According to HSE06, on the structure from r2SCAN, BaNd$_2$ZnO$_5$ [I4/mcm] has an ion-clamped dielectric constant from the HSE06 hybrid functional of 4.16.
At the DFT (r2SCAN) level, a (100)-oriented surface of ThSe [Fm$\bar{3}$m] shows an electron work function of 2.38 eV.
According to DFT (r2SCAN), a (20$\bar{2}$1)-oriented surface of HfMnGe [P$\bar{6}$2m] has a surface energy σ of 1.91 J/m².
According to DFT (r2SCAN), chalcopyrite Ga$_2$AsP (temperature: 300) has a κ$_{ph}$ ∥ c (300 K, BTE, r2SCAN) of 40.17 W/(m K) and an increase in κ$_L$ from natural abundance to isotopically pure at 300 K in r2SCAN of 2.55 %. As measured, GaP0.5As0.5 (alloy, F-43m) has a thermal conductivity of 0.14 W/(cm K) (polycrystal, 273 K, Te-, Se- or Si-doped, n = 2-4e18 cm-3).
According to DFT (r2SCAN), HfNiGe [Pnma] has a smallest zone-centre mode Grüneisen parameter γ$_i$ (ω > 50 cm⁻¹) of 1.38, a mode Grüneisen parameter γ$_i$ for the highest zone-centre optical mode of 1.85, a dω/dP of the highest-frequency Γ-point mode of 2.98 cm⁻¹ per GPa, an ω$_{max}$(Γ) without LO-TO splitting of 276 1/cm, a dω/dP of the highest Raman-active mode of 2.98 cm⁻¹ per GPa and a bulk modulus under hydrostatic pressure of 171 GPa.
At the r2SCAN+U level, double perovskite Ba$_2$NiMoO$_6$ [Fm$\bar{3}$m] shows a phonon mean free path at 50% cumulative lattice thermal conductivity at 300 K (BTE, r2SCAN+U) of 32.1 nm and a four-phonon contribution to the total scattering rate of heat-carrying phonons at 300 K (BTE, r2SCAN+U) of 7.0 %.
At the hybrid DFT (HSE06) level, BiCo$_2$O$_6$ [P4$_2$/mnm] (remark: the magnetic order is undecided) shows a maximum local magnetic moment of 1.57 μB, a magnetic polarization J of 0.37 T and an energetic preference for ferromagnetism over the lowest-lying alternative ordering of 16 meV per magnetic atom.
At the DFT (r2SCAN) level, Ca$_3$Sn [Pm$\bar{3}$m] shows a theoretical density of 3.18 g/cm^3, an energy relative to competing phases of 53 meV atom⁻¹, a cohesive energy (E$_{coh}$) of 2.90 eV/atom and a DOS at the Fermi level of 0.09 per eV per atom.
At the DFT (r2SCAN) level, a (110)-oriented surface of BeGaAlTe$_4$ [I$\bar{4}$] (remark: may be polar) shows a surface energy σ of 0.48 J/m².
At the Boltzmann equation in r2SCAN level, MgGa$_2$GeN$_4$ [I$\bar{4}$2m] shows an off-diagonal fraction κ$_{OD}$/κ$_L$ at 300 K (BTE, r2SCAN) of 0.14 %, a lattice thermal conductivity anisotropy ratio κ$_{max}$/κ$_{min}$ at 300 K (BTE, r2SCAN) of 1.00, a minimum over directions of the r2SCAN lattice thermal conductivity (LTC) at 300 K of 89.0 W/(m K), a mean relative phonon linewidth at 300 K (BTE, r2SCAN) of 0.41 % and a κ$_l$,avg (300 K, phonon BTE, r2SCAN) of 89.32 W/(m K).
According to DFT (r2SCAN), ZrTi$_2$SnN [Cmcm] has an intrinsic resistivity at 300 K of 45.3 μΩ·cm.
According to DFT (r2SCAN), PrInO$_3$ [Pnma] has an E$_f$ of -2.75 eV/atom.
According to PBEsol, with independent particles, A15 Nb$_3$Sn (gap: HSE06, wavelength: 193, period: 100, width: 30, height: 150) has a film refractive index at 193 nm of 1.66 and a k (film, λ = 193 nm) of 2.50.
At the r2SCAN with the coupling to phonons level, TlSc4Se3 [P63/mmc] shows an electronic heat capacity coefficient γ$_{el}$ (r2SCAN functional) of 20.39 mJ/(mol K²).
At the r2SCAN+rVV10 level, SrCaSn [Pnma] shows a net spin moment of 0.00 μB per atom.
At the DFT (r2SCAN) level, a (10$\bar{1}$2)-oriented surface of Nb$_2$SiC [P6$_3$/mmc] shows a surface energy σ of 2.40 J/m².
At the DFT (r2SCAN) level, Gd6NiTe2 [P-62m] (remark: without scattering by electrons or spins; metallic, and in good metals electrons carry most of the heat; the lattice part leaves out scattering by electrons, so may be too high) shows a κ$_{lat}$ along the a axis at 300 K from the phonon Boltzmann equation in r2SCAN of 2.03 W/(m K), a b-axis lattice thermal conductivity at 300 K from the Boltzmann transport equation with r2SCAN of 2.03 W/(m K), a κ$_{ph}$ ∥ c (300 K, BTE, r2SCAN) of 2.89 W/(m K), an average LTC at 300 K excluding isotope scattering, from r2SCAN Boltzmann transport calculations of 2.35 W/(m K) and a r2SCAN-BTE phonon thermal conductivity at 300 K, maximised over all directions of 2.89 W/(m K).
According to Boltzmann equation in the hybrid HSE06, Sr2CuF6 [Cmce] (remark: without scattering by spins) has a maximum-to-minimum directional phonon thermal conductivity ratio at 300 K from HSE06 of 1.1, a smallest eigenvalue of the HSE06 κ$_l$ tensor at 300 K of 2.43 W/(m K) and an orientationally averaged κ$_{ph}$ at T = 300 K from the BTE with HSE06 force constants of 2.54 W/(m K).
According to Boltzmann equation in r2SCAN+rVV10, CaHgSn2P4 [I-4] has an off-diagonal fraction κ$_{OD}$/κ$_L$ at 300 K (BTE, r2SCAN) of 15.58 %, a r2SCAN+rVV10 anisotropy ratio (max/min) of the lattice thermal conductivity at 300 K of 1.3, a lowest directional κ$_L$ at 300 K (r2SCAN+vdW) of 0.71 W/(m K), a mean relative phonon linewidth at 300 K (dispersion-corrected r2SCAN) of 3.2 % and a κ$_l$,avg (300 K, phonon BTE, r2SCAN) of 0.85 W/(m K).
At the hybrid DFT (HSE06) level, Rb$_2$Ti$_2$O$_5$ [C2/m] shows a V/N of 16.7 Å^3/atom.
At the r2SCAN+rVV10 level, In4SbP3 [P-43m] shows a theoretical density of 5.07 g/cm^3, an energy relative to competing phases of 43 meV atom⁻¹ and a cohesive energy (E$_{coh}$) of 3.27 eV/atom.
At the r2SCAN+rVV10 level, ZnIn$_5$S$_8$ [F$\bar{4}$3m] shows a current spin polarization P (majority minus minority) of 0.00 %, an rms Fermi velocity of 6.17 10⁵ m/s, a min. plasma freq. over all directions of 2.95 eV, a ρλ of 35.1 10⁻¹⁶ Ω m², a minimum ρλ over the transport axes of 35.1 10⁻¹⁶ Ω m² and a resistivity scaling figure of merit ρ$_0$ × λ (worst axis) of 35.1 10⁻¹⁶ Ω m².
According to r2SCAN, from the Fermi surface, Ni$_3$Cu$_4$ [I4/mmm] has a mean plasma energy ħω_p of 6.08 eV.
According to DFT (r2SCAN), a (110)-oriented surface of Pt$_{12}$Si$_5$ [I4/m] has an electron work function of 5.10 eV.
According to DFT (r2SCAN), Ti$_6$ZnSn [Pm$\bar{3}$] has a maximum local magnetic moment of 0.55 μB, a magnetic polarization J of 0.00 T, a spin polarization ratio at the Fermi energy (absolute value) of 0.00 % and an energetic preference for ferromagnetism over the lowest-lying alternative ordering of -10 meV per magnetic atom.
According to r2SCAN+rVV10, Cu2AlBS4 [I-4] has a V/N of 16.0 Å^3/atom.
At the DFT (r2SCAN) level, Sc$_2$Pt$_3$Al$_5$ [Cmc2$_1$] shows a bulk modulus B$_0$ of 133 GPa.
According to r2SCAN+rVV10, B-Ta$_2$O$_5$ has a calculated E$_g$^dir of 3.89 eV. Measurements on Ta2O5 (Amm2) find a band gap of 4.0 eV (powder, diffuse reflectance).
At the r2SCAN+U level, CuFe$_2$(PO$_4$)$_3$ [P$\bar{1}$] shows a V/N of 11.3 Å^3/atom.
At the DFT (r2SCAN) level, La$_6$Rh$_3$Pd [R3] shows a V/N of 26.9 Å^3/atom.
At the DFT-PBEsol level, Y$_2$Ge [P$\bar{6}$2m] shows a calculated band-gap energy of 0.00 eV.
According to hybrid DFT (HSE06), HfTi$_3$Sn$_4$O$_{12}$ [I4mm] has an E$_f$ of -2.36 eV/atom.